First-principles data

CHGNet 0.3.0 (machine-learned potential) run on CuS2O7 in No. 2, at 9 GPa finished: cell volume per atom = 11.0 Å³/atom
HISS run on C7H4Cl2O in No. 4, +1.5% biaxial strain in the (001) plane finished: calculated band-gap energy = 4.24 eV
PBEsol run on HfW2C2 in R-3m finished: E_f = -0.45 eV atom⁻¹
r²SCAN run on Co2Cu5 in No. 166 finished: cell volume per atom = 11.3 Å³/atom
LDA run on RbAgC2 in P4/mmm finished: calculated band-gap energy = 2.23 eV
HSE06 run on La2Ni4GeSb3 in No. 115 (remark: doubtful: it includes the strain energy of another functional's geometry) finished: E_f = -0.83 eV atom⁻¹
r²SCAN run on molybdenum diphosphide (MoP2) in No. 12, +1.2% uniaxial strain along [001] finished: longest Mo bond length in the first coordination shell = 3.161 angstrom, mean transverse strain ε_trans = -0.314 %
PBEsol run on Mn3Fe3Co2Ni4 in No. 10 finished: density ρ = 8.384 g cm⁻³, mean nearest-neighbour distance = 2.426 angstrom, a-axis lattice constant = 6.633 angstrom, lattice constant b = 2.729 angstrom, lattice constant c = 8.191 angstrom, interaxial angle β in the conventional cell = 113.8 deg
r²SCAN run on SrPb3Po4 in Pm-3m finished: cell volume per atom = 37.9 Å³/atom
r2SCAN+rVV10 run on Mn2Co3NiAu2N in Fmm2, -2.25% biaxial strain in the (001) plane, other dimensions held finished: DOS within ~0.2 eV of EF = 0.523 states/eV per atom, spin polarization near EF = -29.18 %, largest single-site spin moment (m_max) = 3.255 μ_B
HSE06 run on theta-alumina in No. 12, +2.4% uniaxial strain along [100] finished: a-axis lattice constant = 12.08 angstrom, lattice constant b = 2.892 angstrom, lattice constant c = 5.577 angstrom, density ρ = 3.582 g cm⁻³, mean nearest-neighbour distance = 1.786 angstrom, minimum first-shell distance around O = 1.753 angstrom; vs observed: Al2O3 (C2/m): a = 11.854, b = 2.904, c = 5.622 Å (neutron powder diffraction, on the paper's own axes); unstrained Al2O3 (θ, C2/m): density 3.69 g/cm³
SOGGA11 run on Na2ThSb2 in No. 164 (remark: doubtful) finished: harmonic mean of the directional hole effective masses = 0.370 m_e
r²SCAN run on AuPd2AgSn2 in No. 156, on the lattice of AuPd2NiSn2 finished: DOS within ~0.2 eV of EF = 0.271 states/eV per atom
MACE-MPA-0 (machine-learned potential) run on Co7Cu in No. 44 finished: arithmetic mean of the Voigt and Reuss shear moduli = 83.68 GPa, VRH-averaged elastic modulus E = 218.4 GPa, VRH Poisson's ratio = 0.305, longitudinal wave velocity of the polycrystalline aggregate = 5.763 km/s, polycrystalline transverse sound velocity = 3.053 km/s, Debye temperature from elastic constants = 456.7 K
SG4 run on rubidium tetrafluoroaurate (RbAuF4) in No. 123, on the lattice of CsAuF4 finished: DOS within ~0.2 eV of EF = 0.159 states/eV per atom
LDA run on CrRhPd6 in P4/mmm (remark: doubtful) finished: total magnetic moment per atom = 0.00 μB per atom